Computed values

formula	symmetry	case	measured	theory	theoretical band gap [eV]
zircon-type europium orthovanadate	-	-	-	revPBE	0.00
yttrium chromate(V)	I4$_1$/amd	-	-	revTPSS	0.00
alpha-BaZn$_2$As$_2$	Pnma	-	BaZn2As2 (tetragonal ThCr2Si2-type (beta), I4/mmm): band gap = 0.23 eV (ceramic, four-probe dc conductivity)	AM05	0.16
monoclinic HfO2	P21/c	on the r2SCAN structure	band gap = 5.7 eV (monoclinic)	r²SCAN0	6.81
aluminum chloride	C2/m	-	-	PBE0	7.68
spinel manganese ferrite	Fd$\bar{3}$m	cell and ions relaxed in r2SCAN+U	MnFe2O4 (Fd-3m): optical gap = 1.5 eV (nanostructure, 6 nm, diffuse reflectance)	B3LYP	1.59
antifluorite Mg2Sn	Fm-3m	-	band gap = 0.35 eV (antifluorite, 0 K)	r2SCAN	0.20
perite (PbBiO$_2$Cl)	-	-	optical gap = 2.45 eV (at an unstated temperature, by diffuse reflectance, on a powder)	B3LYP	3.68